Computed values

NiSbSn [R-3m], substitutional Bi on the Sb site (BiSb), 1 in 8 by HISS → DOS near E_F (about ±0.4 eV) 0.358 states/eV per atom
N2Sc3Sn [P63/mmc], substitutional C on the N site (CN), 1 in 12 by SevenNet-l3i5 (machine-learned potential) → substitution energy 2.51 eV
Mo3Ni [Pm-3n], neutral Mo-site vacancy (VMo), 32-atom cell by HSEsol → DOS near E_F (about ±0.4 eV) 0.762 states/eV per atom
AuCo2Zr2 [P4/mbm], (100) surface, 10.3 Å film by DFT (r2SCAN) → E_surf 2.06 J m⁻²
CaS2 [Immm] by HISS → incompressibility 50 GPa
CaTl3 [Pm-3m], (311) surface, 7.2 Å film by DFT (PBEsol) → E_surf 0.60 J m⁻²
FeMg6O8V [P4/mmm], neutral vanadium antisite on the Mg site (site 3 of 3), 32-atom cell by DFT (LDA) → DOS near E_F (about ±0.4 eV) 0.316 states/eV per atom, spin polarization near the Fermi level -2.35 %, net spin magnetization integrated over the cell 15.13 μ_B, largest atomic spin magnetic moment 3.293 μ_B
perovskite O3ScY by hybrid DFT (HSE06) → E_form -3.72 eV per atom
As2KRh2 [I4/mmm] by DFT (PBEsol) → E_form -0.60 eV per atom
O3PdTe [C2/m] by r²SCAN+rVV10 → incompressibility 58 GPa
PoSr [Fm-3m], (001) surface, 16.9 Å film by HISS+SOC → ionisation energy 4.16 eV
MoSi2-type PdTi2 [I4/mmm], substitutional Ge on the Ti site (GeTi), 1 in 18 by r²SCAN+SOC (remark: doubtful: it includes the strain energy of another functional's geometry) → substitution energy -0.27 eV
CLi2O3 [P63/mcm], neutral C-site vacancy (VC), 36-atom cell by hybrid DFT (HSE06) → mean radial displacement of the defect's first coordination shell (positive outward) -0.336 Å, maximum atomic displacement in the host lattice 1.255 Å
Ag3PdSc4 [P4/mmm], (110) surface, 11.8 Å film by HSE03 (remark: doubtful: the k-mesh, or the interpolation on it, may be too coarse) → DOS near E_F (about ±0.2 eV) 0.699 states/eV per atom
Al2NbTa2 [P4/mbm], (100) surface, 13.9 Å film by DFT (r2SCAN) → mean NN distance 2.606 Å, slab thickness between the outermost nuclei 12.65 Å, closest atom–atom distance 2.496 Å
AgLa4Mg3 [P4/mmm], neutral Ag-site vacancy (VAg), 32-atom cell by hybrid DFT (HSE06) → DOS near E_F (about ±0.4 eV) 0.874 states/eV per atom
γ-Ge3N4 [Fd-3m], substitutional Be on the Ge site (BeGe) (6-fold site), 1 in 12 by DFT (r2SCAN) → substitution energy 0.92 eV
C2TeY4 [R-3m], (11-20) surface, 9.2 Å film by DFT (PBEsol) → E_surf 1.16 J m⁻²
YCu4Al2 [I4/mmm], (101) surface, 7.9 Å film by DFT (PBEsol) → E_surf 1.65 J m⁻²
AuK5O2Te [P4/mmm], substitutional Mg on the Au site (MgAu), 1 in 4 by DFT (PBEsol) → computed largest gap near E_F 0.747 eV, computed HOMO-LUMO energy gap ΔE_HL 0.035 eV
AgMg5Zn2 [Fmmm], substitutional Al on the Zn site (AlZn), 1 in 8 by AM05 (remark: doubtful: it includes the strain energy of another functional's geometry) → substitution energy 0.45 eV
Co3Mn4Rh [I4/mmm], (100) surface, 6.1 Å film by r²SCAN+rVV10 → WF 4.44 eV
BN4PSi [R3], neutral F interstitial (F_{i}), 49-atom cell, from the pure elements by DFT (r2SCAN) → formation energy -1.44 eV
TeTi [P4/nmm], neutral Ti antisite on the Te site (TiTe), 32-atom cell, Ti-rich by r²SCAN+D3(BJ) → formation energy 1.30 eV
Cl8Hf3Zr [Cm] by MACE-MPA-0+D3(BJ) (machine-learned potential) (remark: doubtful: it relaxed to a cell whose proportions differ from the given one's by over 8%) → incompressibility 41 GPa
S2Si [P42/nmc] by r²SCAN+D3(BJ) → volume per atom 20.7 Å³ per atom [experimental value: S2Si (I-42d): volume 21.34 Å³/atom (diffraction)]
Co4Pt5Zn [P4/mmm] by DFT (r2SCAN) → unit cell dimension a 2.710 Å, lattice parameter c 18.44 Å, ρ_calc 15.66 g/cm³, mean NN distance 2.652 Å, closest atom–atom distance 2.641 Å
RhCo4 [I4/mmm] by PET-OMat-S (machine-learned potential) → volume per atom 11.6 Å³ per atom
MgCo2P2 [I4/mmm], Ca substituting for Mg, 1 in 5 by HSEsol → DOS near E_F (about ±0.4 eV) 0.393 states/eV per atom
SrAg2Te2 [P-3m1], (10-11) surface, 10.6 Å film by N12 → ionisation energy 4.08 eV
As2Ga4InSb3 [I-4m2], (100) surface, 6.4 Å film by hybrid DFT (HSE06) → computed band gap E_g 0.34 eV
MnSi3Sn3V2 [C2] by DFT (r2SCAN) (remark: doubtful) → total magnetic moment per atom 0.13 Bohr magnetons per atom